HSE06 run on RbIO2F2 (Pca21), V_O^0 (2-fold site), 24-atom cell, μ_i = μ_i(pure element) finished: formation enthalpy = 1.3 eV
SG4 run on HfSc5N4 (C2/m), (100) facet, thickness t = 6.7 Å finished: D(E) averaged from about 0.2 eV below to about 0.2 eV above E_F = 0.664 states/eV per atom
OFR2 run on Z-phase CrNbN, N_Cr^0, 24-atom cell, μ_i = μ_i(pure element) (remark: doubtful: it includes the strain energy of another functional's geometry) finished: formation enthalpy = 1.6 eV
N12 run on SnPd2Ca, (001) film, ≈11-Å-thick layer with the outermost Ca substituted by Sr, indices in the ordered crystal's lattice basis finished: D(E) averaged from about 0.2 eV below to about 0.2 eV above E_F = 0.398 states/eV per atom
HSE06 run on BaS3 (Aea2), (010) facet, thickness t = 8.6 Å finished: computed minimum vertical band gap = 2.619 eV; vs expt.: BaS3 (P-421m): optical gap = 2.6 eV (give or take 0.1, at room temperature, from a Tauc plot of transmittance, on a polycrystalline film)
r²SCAN+D3(BJ) run on Bi5PtSr8 (I-4), Bi_Sr^0 (3-fold site), 28-atom cell, μ_i = μ_i(pure element) (remark: doubtful: it includes the strain energy of another functional's geometry) finished: formation enthalpy = 1.8 eV
r²SCAN+D3(BJ) run on Ta2Hf3S2Se8 (Cm), sheet, thickness 1 layer finished: cleavage energy = 0.4 J/m²
HISS run on Co4HfAs2 (P42/mnm), (100) facet, thickness t = 3.5 Å finished: computed electronic band gap = 0.0 eV
LDA run on Ti3HfC2N2 (Pmmm), O_N (next to 2 Hf and 4 Ti), 25% O-doped finished: D(E) averaged from about 0.4 eV below to about 0.4 eV above E_F = 0.291 states/eV per atom
HSE06 run on Ag3Au8Sr (Cm), Zn_Ag (next to 3 Ag, 12 Au and 1 Sr), 1-in-9 replacement (remark: doubtful: it includes the strain energy of another functional's geometry) finished: ΔE_sub = 0.2 eV
r2SCAN run on Ba4Sr2Ca3 (C2/m) finished: formation energy from the elements = 0.0 eV per atom
rev-vdW-DF2 run on TiZr2Hf2Se10 (Cm), sheet, 2 ML finished: valence band maximum below the vacuum level = 5.7 eV
HSE06+D3(BJ) run on sulphotsumoite (Bi3Te2S), Cl_Te (6-fold site), 1-in-12 replacement (remark: doubtful: it includes the strain energy of another functional's geometry) finished: ΔE_sub = -0.2 eV
r2SCAN run on Cu3NiLa3 (C2/m), (001) facet, thickness t = 14.5 Å finished: mean nearest-neighbor separation = 2.700 Å, film thickness t from the outermost nuclear positions = 12.48 Å, closest atom–atom distance = 2.452 Å
PBEsol run on Pb2Rh (I4/mcm) finished: V/N = 22 Å^3/atom; vs expt.: volume = 21.64 Å³/atom (diffraction)
HSE06 run on LaPdGa2Si (Imm2), (100) surface, 12.5 Å film finished: electron work function = 4.0 eV